Calculated properties

Crystal	Symmetry	System	Functional	Remark	Result	lab value
orthorhombic NbWAsP	Imm2	-	PBEsol+DMFT	-	largest screened d-shell local moment in the paramagnetic phase 0.068 μB; maximum short-time (τ = 0) d-shell moment 1.721 μB; m*/m$_{band}$ 1.046	-
rhombohedral ordered ZnSe$_{0.5}$Te$_{0.5}$	R3m	-	r2SCAN meta-GGA	-	volume per atom 25.6 Å³/atom	-
orthorhombic TaWMo$_{2}$As$_{4}$	Pmm2	keeping the TaWMo$_{2}$P$_{4}$ lattice	HSE06 hybrid DFT	-	calculated energy gap 0.00 eV	-
ZrTiN2	P4/mmm	-	OFR2	-	E$_{f}$ -1.90 eV per atom	-
trigonal HfSSe	P3m1	-	r²SCAN+D3(BJ)	-	lowest zone-centre optic mode frequency (negative when imaginary) 18.19 cm-1	-
monoclinic ordered Rb$_{0.5}$Na$_{0.5}$IO$_{3}$	Pm	-	DFT-LDA	-	volume per atom 16.3 Å³/atom	-
monoclinic ordered Sr$_{0.2}$Ca$_{0.8}$O	C2/m	(001) plane strained biaxially by -0.8%	r2SCAN meta-GGA	-	strain energy 1.388 meV atom⁻¹; mean in-plane normal stress in the tension-positive convention -1.953 GPa	-
FeRhCoSi	F-43m	-1% uniaxial strain along [001]	HSE06 hybrid DFT	-	N(E) within ~0.2 eV of E$_{F}$ 0.126 states/eV per atom; spin polarization near the Fermi level 92.58 %; largest local magnetic moment (spin contribution) 3.550 μB; strain energy 0.663 meV atom⁻¹; uniaxial normal stress (compression negative) -1.914 GPa	-
tetragonal RhAl$_{5}$	P4/mmm	-	MACE-MPA-0 (machine-learned potential)	-	E$_{f}$ -0.34 eV per atom	-
monoclinic Cu$_{2}$SiS$_{3}$	-	applied [010]–[100] shear of +3.6%	MACE-MPA-0 (machine-learned potential)	without LO-TO splitting	highest phonon wavenumber at q = 0 (without LO–TO splitting) 515 cm-1	-
post-perovskite magnesium metagermanate	Cmcm	-	HSE06 hybrid DFT	-	calculated energy gap 4.74 eV	MgGeO3 (Pbca): optical gap = 5.68 eV (polycrystal, 295 K, diffuse reflectance)
rocksalt scandium nitride	Fm-3m	+3% axial strain in the [111] direction	r2SCAN meta-GGA	-	volume per atom 11.6 Å³/atom	unstrained ScN (Fm-3m): volume = 10.94 Å³/atom (diffraction)
hexagonal ordered Ca$_{2}$NCl$_{0.5}$I$_{0.5}$	P-6m2	-	r2SCAN meta-GGA	-	E$_{f}$ -1.62 eV per atom	-
monoclinic ZnC$_{4}$H$_{4}$Se$_{4}$	C2	-	HSE06 hybrid DFT	-	calculated minimum direct band gap 2.616 eV	-
full-Heusler MnCo$_{2}$Al	-	-	MACE-MPA-0 (machine-learned potential)	-	volume per atom 11.7 Å³/atom	-
trigonal In$_{2}$AlN$_{3}$	P-3m1	-	DFT (PBEsol)	-	volume per atom 11.1 Å³/atom	-
rhombohedral LiSc$_{2}$TaO$_{6}$	R3	biaxially strained by +2.25% in the (0001) plane, cell otherwise fixed	QSGW	-	calculated energy gap 7.55 eV	-
rock-salt CaO	Fm-3m	+5.4% shear strain between [110] and [001]	PBEsol+D3(BJ)	without LO-TO splitting	highest phonon wavenumber at q = 0 (without LO–TO splitting) 295 cm-1	unstrained CaO (Fm-3m): highest zone-centre phonon = 311 cm⁻¹
hexagonal Cr$_{2}$AlB	P6$_{3}$/mmc	-1.6% axial strain in the [11-20] direction	r2SCAN meta-GGA	-	N(E) within ~0.2 eV of E$_{F}$ 0.814 states/eV per atom; strain energy 2.408 meV atom⁻¹; uniaxial normal stress (compression negative) -4.166 GPa	-
hexagonal TaPdGe	P6$_{3}$mc	-	MS2	-	N(E) within ~0.2 eV of E$_{F}$ 0.629 states/eV per atom	-
tetragonal YPdZnGe$_{2}$	I-4m2	-	MACE-MPA-0 (machine-learned potential)	without LO-TO splitting	highest phonon wavenumber at q = 0 (without LO–TO splitting) 241 cm-1	-
rhombohedral BaLuTe$_{2}$	R-3m	-	DFT (PBEsol)	-	electron-phonon resistivity at 300 K 24.4 μΩ cm	-
tetragonal SrPbSe$_{2}$	P4/mmm	-	DFT (PBEsol)	-	electron effective mass 0.13 m₀	-
cubic CdPb$_{3}$S$_{4}$	Pm-3m	-	MACE-MPA-0 (machine-learned potential)	-	compression modulus 51 GPa	-